First-principles data

* Sn3S2Se4 (P3m1), ε_[0001] = +0.5%, uniaxial: r2SCAN+D3(BJ) lattice constant a 3.769 angstrom, c-axis lattice parameter 18.49 angstrom, crystal density 5.372 g/cm^3, average distance from each atom to its closest neighbor 2.655 angstrom, shortest Sn–neighbor distance in the first coordination shell 2.607 angstrom, distance from Sn to its farthest first-shell neighbor 2.698 angstrom
* BaMgPd2Zn2 (P-3m1), (11-20) biaxial strain, ε = +1%: r2SCAN lattice constant a 4.454 angstrom, c-axis lattice parameter 7.659 angstrom, crystal density 6.442 g/cm^3, average distance from each atom to its closest neighbor 2.772 angstrom, shortest Pd–neighbor distance in the first coordination shell 2.554 angstrom, distance from Pd to its farthest first-shell neighbor 2.909 angstrom
* TiMo3S6Te2 (P3m1): r2SCAN+D3(BJ) lattice constant a 3.295 angstrom, c-axis lattice parameter 25.45 angstrom, crystal density 5.437 g/cm^3, average distance from each atom to its closest neighbor 2.467 angstrom, shortest S–neighbor distance in the first coordination shell 2.411 angstrom, distance from S to its farthest first-shell neighbor 2.432 angstrom
* Si3Ge2Sn (I-4m2), ε_[001] = -1.2%, uniaxial: r2SCAN lattice constant a 4.033 angstrom, c-axis lattice parameter 16.94 angstrom, crystal density 4.198 g/cm^3, average distance from each atom to its closest neighbor 2.433 angstrom, shortest Sn–neighbor distance in the first coordination shell 2.582 angstrom, distance from Sn to its farthest first-shell neighbor 2.582 angstrom
* Ga3AlPSb3 (Cm), -2% biaxial strain in the (010) plane: r2SCAN lattice constant a 13.71 angstrom, b 4.278 angstrom, c-axis lattice parameter 7.168 angstrom, crystal density 5.074 g/cm^3, average distance from each atom to its closest neighbor 2.486 angstrom, shortest Ga–neighbor distance in the first coordination shell 2.343 angstrom
* Cu2Sb-type MnAlGe: r2SCAN lattice constant a 3.859 angstrom, c-axis lattice parameter 5.978 angstrom, crystal density 5.767 g/cm^3, average distance from each atom to its closest neighbor 2.521 angstrom, shortest Al–neighbor distance in the first coordination shell 2.501 angstrom, distance from Al to its farthest first-shell neighbor 2.731 angstrom [experiment: a = 3.914, c = 5.933 Å (Cu2Sb type), density 5.65 g/cm³ (tetragonal)]
* Ba4SbSe2Br (I4/mmm): r2SCAN lattice constant a 6.792 angstrom, c-axis lattice parameter 13.64 angstrom, crystal density 4.796 g/cm^3, average distance from each atom to its closest neighbor 3.377 angstrom, average nearest-neighbor distance around Ba (CN = 6) 3.401 angstrom
* Ge3O4 (P2_1/c), ε_[001] = +1.5%, uniaxial: r2SCAN+rVV10 (remark: doubtful) lattice constant a 7.466 angstrom
* Al4PAs3 (P-4m2): r2SCAN lattice constant a 3.978 angstrom, c-axis lattice parameter 11.24 angstrom, crystal density 3.394 g/cm^3, average distance from each atom to its closest neighbor 2.429 angstrom
* TiNbNi2Zn2 (P-3m1), ε_[1-100] = +1%, uniaxial: r2SCAN lattice constant a 4.282 angstrom, c-axis lattice parameter 5.105 angstrom, crystal density 8.021 g/cm^3, average distance from each atom to its closest neighbor 2.489 angstrom, shortest Ti–neighbor distance in the first coordination shell 2.553 angstrom, distance from Ti to its farthest first-shell neighbor 2.807 angstrom
* CrNi4 (I4/m): r2SCAN lattice constant a 5.521 angstrom, c-axis lattice parameter 3.440 angstrom, crystal density 9.082 g/cm^3, average distance from each atom to its closest neighbor 2.439 angstrom, average nearest-neighbor distance around Cr (CN = 12) 2.452 angstrom
* KVOBr3Cl (P1), +1.5% biaxial strain in the (001) plane: r2SCAN (remark: doubtful: two programs disagree under PBEsol) lattice constant a 4.329 angstrom
* TaBSe (R-3m): r2SCAN+D3(BJ) lattice constant a 3.238 angstrom, c-axis lattice parameter 29.52 angstrom, crystal density 10.06 g/cm^3, average distance from each atom to its closest neighbor 2.288 angstrom
* Zn2SnSiAs4 (I-4): HSE06 lattice constant a 5.755 angstrom, c-axis lattice parameter 11.37 angstrom, crystal density 5.089 g/cm^3, average distance from each atom to its closest neighbor 2.429 angstrom, average nearest-neighbor distance around As (CN = 4) 2.485 angstrom
* CaAl2B2O7 (R32), at 4 GPa: r2SCAN lattice constant a 4.751 angstrom, c-axis lattice parameter 23.28 angstrom, crystal density 2.492 g/cm^3, average distance from each atom to its closest neighbor 1.521 angstrom, shortest Ca–neighbor distance in the first coordination shell 2.342 angstrom, distance from Ca to its farthest first-shell neighbor 2.342 angstrom
* ThNF (R-3m), (0001) biaxial strain, ε = +2.25%: HSE06 lattice constant a 4.087 angstrom, c-axis lattice parameter 19.93 angstrom, crystal density 9.162 g/cm^3, average distance from each atom to its closest neighbor 2.410 angstrom, distance from F to its farthest first-shell neighbor 2.922 angstrom, (0001) out-of-plane strain -1.867 % [experiment: unstrained ThNF (R-3m): a = 4.009, c = 20.229 Å]
* Cs2PoI6 (I4/m): r2SCAN lattice constant a 8.458 angstrom, c-axis lattice parameter 12.09 angstrom, crystal density 4.747 g/cm^3, average distance from each atom to its closest neighbor 3.257 angstrom, shortest Po–neighbor distance in the first coordination shell 3.011 angstrom, distance from Po to its farthest first-shell neighbor 3.012 angstrom
* M'-type LuTaO4, (100) biaxial strain, ε = -1.2%: r2SCAN lattice constant a 5.090 angstrom, b 5.361 angstrom, c-axis lattice parameter 5.170 angstrom, crystal density 9.938 g/cm^3, average distance from each atom to its closest neighbor 1.962 angstrom, shortest Ta–neighbor distance in the first coordination shell 1.867 angstrom [experiment: LuTaO4 (M'-type fergusonite, P2/a, P2/c): a = 5.237, b = 5.424, c = 5.058 Å (ceramic, P2/a setting, powder XRD, on the paper's own axes); unstrained LuTaO4 (phase not stated): density 9.75 g/cm³]
* Ca3AlGa2Si2NbO14 (C2), ε_[100] = +1%, uniaxial: r2SCAN lattice constant a 14.13 angstrom, b 8.033 angstrom, c-axis lattice parameter 4.946 angstrom, crystal density 3.903 g/cm^3, average distance from each atom to its closest neighbor 1.807 angstrom, shortest Ga–neighbor distance in the first coordination shell 1.831 angstrom
* Ba2Lu2O5 (P4/mmm), at p = 8 GPa: r2SCAN lattice constant a 4.244 angstrom, c-axis lattice parameter 8.006 angstrom, crystal density 8.113 g/cm^3, average distance from each atom to its closest neighbor 2.259 angstrom, shortest Ba–neighbor distance in the first coordination shell 2.716 angstrom, distance from Ba to its farthest first-shell neighbor 3.136 angstrom
* Hf2SnSe6 (P-3m1), (0001) biaxial strain, ε = +0.5%: HSE06+D3 lattice constant a 3.782 angstrom, c-axis lattice parameter 19.00 angstrom, crystal density 6.698 g/cm^3, average distance from each atom to its closest neighbor 2.676 angstrom, shortest Hf–neighbor distance in the first coordination shell 2.669 angstrom, distance from Hf to its farthest first-shell neighbor 2.670 angstrom
* Pt2Mo-type VNi2 (Immm), (010) biaxial strain, ε = +1.6%: r2SCAN lattice constant a 2.543 angstrom, b 3.454 angstrom, c-axis lattice parameter 7.657 angstrom, crystal density 8.314 g/cm^3, average distance from each atom to its closest neighbor 2.494 angstrom, shortest Ni–neighbor distance in the first coordination shell 2.492 angstrom [experiment: VNi2 (Immm): a = 2.559, b = 3.549, c = 7.641 Å (diffraction, on the paper's own axes)]
* HfZr2TiO8 (I-42m), (001) biaxial strain, ε = +1%: HSE06 lattice constant a 5.071 angstrom, c-axis lattice parameter 10.35 angstrom, crystal density 6.696 g/cm^3, average distance from each atom to its closest neighbor 1.981 angstrom, shortest Hf–neighbor distance in the first coordination shell 2.194 angstrom, distance from Hf to its farthest first-shell neighbor 2.207 angstrom
* FeGa2Te4 (P-42m), ε_[001] = -3.6%, uniaxial: r2SCAN (remark: not the ground state) lattice constant a 5.982 angstrom, c-axis lattice parameter 5.927 angstrom, crystal density 5.524 g/cm^3, average distance from each atom to its closest neighbor 2.624 angstrom, shortest Ga–neighbor distance in the first coordination shell 2.647 angstrom, distance from Ga to its farthest first-shell neighbor 2.647 angstrom
* HgMoO4 (C2/c), (100) biaxial strain, ε = +2.4%: r2SCAN (remark: doubtful: two programs disagree under PBEsol) lattice constant a 11.13 angstrom [experiment: HgMoO4 (C2/c): a = 11.282, b = 6.055, c = 5.154 Å (structure determination, on the paper's own axes)]
* NbWSSe3 (P3m1), (0001) biaxial strain, ε = -1.6%: r2SCAN+D3(BJ) lattice constant a 3.294 angstrom, c-axis lattice parameter 12.82 angstrom, crystal density 7.526 g/cm^3, average distance from each atom to its closest neighbor 2.508 angstrom, shortest Nb–neighbor distance in the first coordination shell 2.446 angstrom, distance from Nb to its farthest first-shell neighbor 2.577 angstrom
* ordered Sn0.5Ge0.5 (P6_3mc), ε_[0001] = +1%, uniaxial: r2SCAN lattice constant a 4.311 angstrom, c-axis lattice parameter 7.190 angstrom, crystal density 5.493 g/cm^3, average distance from each atom to its closest neighbor 2.652 angstrom, shortest Ge–neighbor distance in the first coordination shell 2.652 angstrom, distance from Ge to its farthest first-shell neighbor 2.680 angstrom
* Ba2Au3Ge (Pmm2): PBEsol lattice constant a 4.330 angstrom, b 4.663 angstrom, c-axis lattice parameter 8.011 angstrom, crystal density 9.633 g/cm^3, average distance from each atom to its closest neighbor 2.874 angstrom
* Ba2AuIn3 (Cm), (001) biaxial strain, ε = +3%: r2SCAN lattice constant a 12.27 angstrom, b 5.218 angstrom, c-axis lattice parameter 8.464 angstrom, crystal density 7.010 g/cm^3, average distance from each atom to its closest neighbor 3.161 angstrom, shortest In–neighbor distance in the first coordination shell 2.939 angstrom
* ZrNb (Imma): r2SCAN lattice constant a 4.842 angstrom, b 4.865 angstrom, c-axis lattice parameter 6.850 angstrom, crystal density 7.579 g/cm^3, average distance from each atom to its closest neighbor 2.964 angstrom, average nearest-neighbor distance around Zr (CN = 8) 2.970 angstrom
* InGa2AlAs4 (Pmm2), -0.8% biaxial strain in the (001) plane: HSE06 lattice constant a 4.053 angstrom, b 4.056 angstrom, c-axis lattice parameter 11.70 angstrom, crystal density 5.018 g/cm^3, average distance from each atom to its closest neighbor 2.481 angstrom, shortest As–neighbor distance in the first coordination shell 2.456 angstrom
* PdSe2 (P2_1/c), (001) biaxial strain, ε = +1%: rVV10 lattice constant a 4.275 angstrom, b 5.985 angstrom, c-axis lattice parameter 6.058 angstrom, crystal density 6.380 g/cm^3, average distance from each atom to its closest neighbor 2.487 angstrom, shortest Pd–neighbor distance in the first coordination shell 2.522 angstrom [experiment: unstrained PdSe2 (distorted pyrite-type orthorhombic, Pbca): density 6.77 g/cm³]